DFT results

Calculations on the magnesium manganese arsenide Mg₆MnAs₂ (space group P6̄2m) (P-62m order with 42% unlike pairs) with r2SCAN (remark: not the ground state) yield a formation energy of -0.22 eV per atom. Calculations on Ca2NiN2 (space group C2/m) (+0.5% uniaxial strain along [010]) with PET-OMAD-S (machine-learned potential) yield a volume of 14.7 Å³ per atom. When unstrained Ca2NiN2 (I4/mmm) is measured, the volume is 15.56 Å³/atom (297 K, diffraction). Calculations on A15 PtCr₃ (at 2.5 GPa) with r2SCAN+rVV10 yield a density of states within about 0.2 eV of the Fermi level of 1.386 states/eV per atom. With TM, we obtain for intermetallic Fe₂Pt₂CuNi₂ (space group C2/m) a computed band gap of 0.00 eV. Calculations on As2S2Se (space group R3m) (on the lattice of Sb2S2Se) with GW (G0W0 from r2SCAN) yield a computed band gap of 0.64 eV. As measured, unstrained As2S2Se (amorphous) has an optical gap of 1.79 eV (298 K, photon energy where absorption coefficient is about 8 cm-1, optical transmission). Calculations on B7As3Sb4 (space group R3) (-2.4% biaxial strain in the (0001) plane) with r2SCAN yield a volume of 15.5 Å³ per atom. Calculations on the calcium lead chloride CaPbCl₄ (space group C2/m) with r2SCAN+rVV10 yield a formation energy of -2.05 eV per atom. With HSE06+D3(BJ), we obtain for C₄H₆I₂N₂Zn (space group Cmcm) (at 1 GPa) a computed band gap of 4.94 eV. Calculations on Cu2In3Sn2 (space group C2/m) with r2SCAN yield a density of states within about 0.2 eV of the Fermi level of 0.392 states/eV per atom. With HISS, we obtain for ordered LaGe₀.₂₅Si₀.₇₅ (space group Pmm2) a volume of 26.0 Å³ per atom. Calculations on the titanium cobalt platinum silicide TiCo₂PtSi₅ (space group P3m1) with PET-OMat-S (machine-learned potential) yield a bulk modulus of 162 GPa. Calculations on intermetallic PdHgCu₃ (space group C2/c) with r2SCAN yield a mean distance from the Hg site to its 12 nearest neighbours of 2.721 Å.